Computed values

r2SCAN meta-GGA gives Ca3NpN4 (I4/mmm) an average volume per atom of 14.6 Å3/atom.
r2SCAN+rVV10 gives PaHfS4 (C2/m) an average volume per atom of 24.8 Å3/atom.
r2SCAN meta-GGA predicts that VNi2B4 (Immm) has an average volume per atom of 7.9 Å3/atom.
r2SCAN+rVV10 gives Rb3MnH5 (I4/mcm) an average volume per atom of 20.3 Å3/atom.
r2SCAN+rVV10 predicts that BiI3-type vanadium(III) iodide has an average volume per atom of 34.9 Å3/atom.
r2SCAN meta-GGA predicts that Rb2TiSiO5 (C2/m) has an average volume per atom of 19.5 Å3/atom.
r2SCAN+rVV10 gives RbKCa2P2 (P4/nmm) an average volume per atom of 31.6 Å3/atom.
r2SCANh predicts that Ba2PdO3 (Immm) has an average volume per atom of 17.4 Å3/atom. In experiments on it, the volume is 17.39 Å³/atom (diffraction).
r2SCAN+rVV10 gives PtO2 (platinic oxide) (I4/m) an average volume per atom of 13.3 Å3/atom.
r2SCANh gives Ba2LaBiO6 (R-3) an average volume per atom of 16.9 Å3/atom.
r2SCAN+rVV10 gives NaLuMgSe3 (R3m) an average volume per atom of 24.8 Å3/atom.
r2SCAN meta-GGA predicts that MnZrF6 (manganese hexafluorozirconate) (R-3) has an average volume per atom of 16.3 Å3/atom.
r2SCAN meta-GGA gives NbW7O24 (P1) an average volume per atom of 13.9 Å3/atom.
r2SCAN+rVV10 predicts that WSeCl3 (C2/m) has an average volume per atom of 24.0 Å3/atom.
r2SCAN meta-GGA predicts that CoPd3Sn4 (Pm) has an average volume per atom of 18.9 Å3/atom.
r2SCAN+U gives FeRhO3 (P63/mmc) an average volume per atom of 10.8 Å3/atom.
r2SCAN+U predicts that CaNiPd3O8 (R-3m) has an average volume per atom of 13.4 Å3/atom.
r2SCAN meta-GGA gives ZrTi2Si2 (I4/mmm) an average volume per atom of 16.7 Å3/atom.
r2SCAN meta-GGA gives Tl2TeBr6 (P4/mnc) an average volume per atom of 33.9 Å3/atom. Experiment gives it a volume of 33.10 Å³/atom (diffraction).
r2SCAN+rVV10 gives K6F7 (P-1) an average volume per atom of 19.3 Å3/atom.
r2SCAN meta-GGA predicts that Ba3As6P8 (C2/m) has an average volume per atom of 29.4 Å3/atom.
r2SCAN meta-GGA gives Co8FeS8 (Fm-3m) an average volume per atom of 13.4 Å3/atom.
r2SCAN meta-GGA gives BaHfP2 (R-3m) an average volume per atom of 24.6 Å3/atom.
r2SCAN meta-GGA gives MgHf (Pm-3m) an average volume per atom of 21.0 Å3/atom.
r2SCAN meta-GGA predicts that α-Cu3V2O8 (P-1) has an average volume per atom of 11.9 Å3/atom. In experiments on it, the volume is 11.98 Å³/atom (diffraction).
r2SCAN meta-GGA predicts that CdS2 (Pnnm) has an average volume per atom of 21.8 Å3/atom.
r2SCAN meta-GGA gives V3Sn (Cmcm) (spin polarisation off) an average volume per atom of 15.3 Å3/atom. Experiment gives V3Sn (Pm-3n) a volume of 15.44 Å³/atom (diffraction).
r2SCAN+rVV10 gives NaAlP8 (C2) an average volume per atom of 19.2 Å3/atom.
r2SCAN+rVV10 gives Ca2Sc2S5 (Cmcm) an average volume per atom of 21.3 Å3/atom.
DFT (PBE) predicts that EuNi4B (P6/mmm) has an average volume per atom of 12.9 Å3/atom.
r2SCAN meta-GGA gives Na2PtTe2 (Cmc2_1) an average volume per atom of 27.5 Å3/atom.
r2SCAN meta-GGA gives ReNiSi (P-62m) an average volume per atom of 12.1 Å3/atom.